wurtzite-derived MoN4Zn3 by r2SCAN+rVV10 → energy of formation -0.39 eV/atom
tetragonal GdO4Pd2 [I41/a] by DFT-r2SCAN → density 8.53 g/cm³, energy above competing phases -20 meV/atom, cohesive energy 5.13 eV/atom, states at Fermi level 0.46 per eV per atom
trigonal MgO4Zn3 [P3m1], temperature: 300 by Boltzmann equation in PET-MAD, on a structure that the potential relaxed and DFT didn't → mean lattice thermal conductivity at 300 K by the Boltzmann equation in a learned potential 36.86 W/(m K), lattice thermal conductivity in its best direction at 300 K by the Boltzmann equation in a learned potential 41.20 W/(m K), lattice thermal conductivity in its worst direction at 300 K by the Boltzmann equation in a learned potential 28.16 W/(m K), ratio of the best direction's lattice thermal conductivity to the worst's at 300 K by the Boltzmann equation in a learned potential 1.46, mean lattice thermal conductivity with one isotope of each element at 300 K by the Boltzmann equation in a learned potential 40.31 W/(m K), mean width of the phonons, as a share of their frequency, at 300 K by the Boltzmann equation in a learned potential 0.76 %
tetragonal GePd5Sb [P4/mmm], (102) surface by DFT-r2SCAN → surface energy 1.28 J/m2
monoclinic FNaO4SZn [C2/c] by BSE on r2SCAN → linear dichroism of the F K edge 3.71 Mb, depth of the F K edge's first peak under the conduction band by the Bethe-Salpeter equation 0.9 eV
chalcopyrite P2SnZn, temperature: 300 by DFT-PBEsol → lattice thermal conductivity in its best direction at 300 K by the Boltzmann equation in PBEsol 40.38 W/(m K), mean lattice thermal conductivity with one isotope of each element at 300 K by the Boltzmann equation in PBEsol 45.23 W/(m K), share of the heat-carrying phonons' scattering that is by four-phonon collisions at 300 K by the Boltzmann equation in PBEsol 19.0 %, free path beyond which half of the heat is carried at 300 K by the Boltzmann equation in PBEsol 486.1 nm, lattice thermal conductivity along a at 300 K by the Boltzmann equation in PBEsol 38.70 W/(m K), lattice thermal conductivity along b at 300 K by the Boltzmann equation in PBEsol 38.70 W/(m K); vs expt.: thermal conductivity = 4.2 W/(m K) (polycrystal, 300 K, flash thermal diffusivity)
rhombohedral GaS [R3m] by DFT-HSE06 → calculated band gap 2.36 eV; vs expt.: GaS (3-layer polytype, R3m): band gap = 2.53 eV (nanostructure, optical)
orthorhombic N3PZn2 [Cmc21] by DFT-r2SCAN → lattice thermal conductivity along a at 300 K by the Boltzmann equation in r2SCAN 29.54 W/(m K), lattice thermal conductivity along b at 300 K by the Boltzmann equation in r2SCAN 26.75 W/(m K), lattice thermal conductivity along c at 300 K by the Boltzmann equation in r2SCAN 33.59 W/(m K), free path beyond which half of the heat is carried at 300 K by the Boltzmann equation in r2SCAN 327.9 nm, mean lattice thermal conductivity with one isotope of each element at 300 K by the Boltzmann equation in r2SCAN 31.36 W/(m K), share of the heat-carrying phonons' scattering that is by four-phonon collisions at 300 K by the Boltzmann equation in r2SCAN 6.0 %